Computed values

[GW (G0W0@PBE)] Fe2P-type BaCl2: theoretical smallest direct gap = 6.762 eV
[HSE06@PBE] Ge2N2O [No. 36], -1.2% (100) biaxial strain: theoretical smallest direct gap = 4.312 eV
[GW (G0W0@PBEsol)] ordered GaP0.5As0.5 [No. 115], +1.5% [110]/[001] shear strain: theoretical smallest direct gap = 1.454 eV [measured: GaP0.5As0.5 (alloy, F-43m): smallest direct gap 2.04 eV (polycrystal, 1e+17 carriers per cm³, 300 K, electroreflectance)]
[HSE06@PBE] ordered LiTa0.5Nb0.5O3 [No. 5], -0.5% [010] uniaxial strain: theoretical smallest direct gap = 5.896 eV
[r²SCAN] HfSSe [P3m1], +3% biaxial strain in the (0001) plane, other dimensions held: theoretical smallest direct gap = 1.499 eV
[LDA] Na2AgBi3S6 [No. 12], +1% (001) biaxial strain: theoretical smallest direct gap = 1.279 eV
[LDA] ScAlO3 [R32]: theoretical smallest direct gap = 4.405 eV
[rSCAN] HfPtS4, atomically thin sheet, biaxially strained in plane by +1%: theoretical smallest direct gap = 1.415 eV
[HSE06] pyrite-type ZnSe2: theoretical smallest direct gap = 1.875 eV
[HSE06@PBE] GeBi4Te7 [P-3m1], +2% biaxial strain in the (0001) plane (remark: doubtful: the step to a band edge, which was taken from another method's bands, may not hold here): theoretical smallest direct gap = 0.527 eV [measured: unstrained GeBi4Te7 (P-3m1): band gap 0.22 eV (0 K)]
[HSE06] rhombohedral Al4C3, +3% (0001) biaxial strain: theoretical smallest direct gap = 2.756 eV
[GW (G0W0@PBE)] ZrS2 [No. 164]: theoretical smallest direct gap = 2.378 eV
[HSE06] ordered SnZr0.5Ti0.5O3 [No. 25]: theoretical smallest direct gap = 2.833 eV
[PBE0@PBE] Pb2Si3C5 [No. 8]: theoretical smallest direct gap = 2.491 eV
[LDA] ordered In0.5Al0.5P [No. 156], +3% [1-100] uniaxial strain: theoretical smallest direct gap = 0.977 eV [measured: In0.5Al0.5P (alloy, F-43m): smallest direct gap 2.61 eV (film, 6e+17 carriers per cm³, p-type cladding layer in laser structure, photoreflectance)]
[vdW-DF] ordered Sc0.25Al0.25Ga0.5N [No. 160], -0.8% (0001) biaxial strain: theoretical smallest direct gap = 1.937 eV
[WC] 2H-AlN: theoretical smallest direct gap = 3.953 eV [measured: band gap 6.2 eV (2H, direct)]
[r2SCAN0] ordered Ge0.3125Si0.6875 [No. 6], +2% (010) biaxial strain: theoretical smallest direct gap = 1.835 eV
[HSE06@PBE] SnZnSi2O6 [No. 15], +2.25% (100) biaxial strain: theoretical smallest direct gap = 4.299 eV
[GGA-PBE] ordered Ge1.5Si1.5N4 [No. 5], +1.2% (010) biaxial strain: theoretical smallest direct gap = 2.706 eV
[GW (G0W0@PBE)] AlBNP [No. 156]: theoretical smallest direct gap = 2.331 eV
[GFN1-xTB (tight binding)] Ge5Si [No. 156]: theoretical smallest direct gap = 0.272 eV
[HSE06@PBE] Al2SeS [P63mc]: theoretical smallest direct gap = 3.089 eV
[HSE06@PBE] Ga4Se3S [P3m1]: theoretical smallest direct gap = 1.868 eV
[HSE06@PBE] AgBiO2 [P63/mmc]: theoretical smallest direct gap = 2.750 eV
[HSE06@PBE] ordered Mg0.25Cd0.25Zn0.5O [No. 38], -0.8% [010] uniaxial strain: theoretical smallest direct gap = 2.284 eV
[GFN1-xTB (tight binding)] HfPt3Se8, atomically thin sheet, biaxially strained in plane by +1.6%: theoretical smallest direct gap = 0.750 eV
[GGA-PBEsol] 10H-SiC [P3m1], -1% uniaxial strain along [0001]: theoretical smallest direct gap = 3.021 eV [measured: unstrained SiC (3C, F-43m): smallest direct gap 6.0 eV (298 K)]
[HSE06@PBE] ordered Na0.5Li0.5MgF3 [No. 38], +2% biaxial (100) strain at constant perpendicular cell length: theoretical smallest direct gap = 9.152 eV
[PW91] orthorhombic tridymite (SiO2) [C2221]: theoretical smallest direct gap = 5.701 eV [measured: SiO2 (P42/mnm): optical gap 8.75 eV (single crystal, 290 K, optical absorption threshold)]
[LDA] SnPbSSe [No. 6]: theoretical smallest direct gap = 0.631 eV
[PBE0] GaB3N2P2 [No. 38], 4.5 GPa: theoretical smallest direct gap = 1.212 eV